Calculated properties

compound; space group; case; method; remark; result; experimental value
Na₃Sb; Pmm2; +2.4% uniaxial deformation along [010]; SCAN; doubtful; "mean density of states in a window of roughly ±0.2 eV centred on E_F 0.215 states/eV per atom; ⟨v_F⟩ 7.043 10⁵ m/s"; -
PbGe; F-43m; -; SevenNet-l3i5 (machine-learned potential); -; bulk modulus B_0 33 GPa; -
CsLiNb₂O₆; R3; -; WC; doubtful: it includes the strain energy of another functional's geometry; ΔE_f -2.6 eV atom⁻¹; -
YHg; Pm-3m; same cell size and shape as YZn; CHGNet 0.3.0 (machine-learned potential); -; "shear modulus (VRH average) 13.62 GPa; polycrystalline Young's modulus (Hill) 39.48 GPa; single-crystal elastic constant C11 141.7 GPa; single-crystal elastic constant C12 125.6 GPa; single-crystal elastic constant C44 19.40 GPa; polycrystalline Poisson's ratio ν (Hill average) 0.450"; -
B2 ScRu; Pm-3m; P = 8 GPa; PBEsol; -; "a 3.120 Å; density 7.980 g/cm^3; mean nearest-neighbour distance 2.702 Å; minimum first-shell distance around Ru 2.702 Å; longest Ru–neighbour distance in the first coordination sphere 2.702 Å; (V − V_0)/V_0 -4.526 %"; "ScRu (B2, Pm-3m) at ambient pressure: density 7.4 g/cm³; ScRu (Pm-3m) at ambient pressure: a = 3.203 Å (diffraction)"
PI₃; R-3; -; PBE+D3(BJ); -; V/N 36 Å³/atom; -
Sc₄AlGaN₆; C2/m; under biaxial strain of +1.6% in the (001) plane; PBEsol; -; electron band mass 0.35 m_0; -
cubic PbTiO₃; -; starting from the Pm-3m structure; PBE; -; "shear modulus (VRH average) 90.98 GPa; polycrystalline Young's modulus (Hill) 232.1 GPa; energy relative to the P4mm phase 41.11 meV/atom; polycrystalline Poisson's ratio ν (Hill average) 0.276; isotropic aggregate V_P 6.041 km s⁻¹"; "PbTiO3 (P4mm): Young's modulus 81 GPa (298 K); PbTiO3 (tetragonal perovskite, P4mm): Poisson's ratio 0.2"
Y₃ScO₆; R3; -; PBEsol; -; V/N 14 Å³/atom; -
MoSeTe; -; atomically thin sheet, in-plane strain: -1.2%, biaxial; HSE06@PBE; -; calculated E_g (direct) 2.119 eV; -
Ga₃Al₄PAs₆; Cm; under biaxial strain of +1% in the (100) plane; PBE; -; "longest As–neighbour distance in the first coordination sphere 2.509 Å; strain along the (100) plane normal -0.489 %"; -
MgInAlO₄; R3m; +1.2% uniaxial deformation along [0001]; PBEsol; -; electron band mass 0.30 m_0; -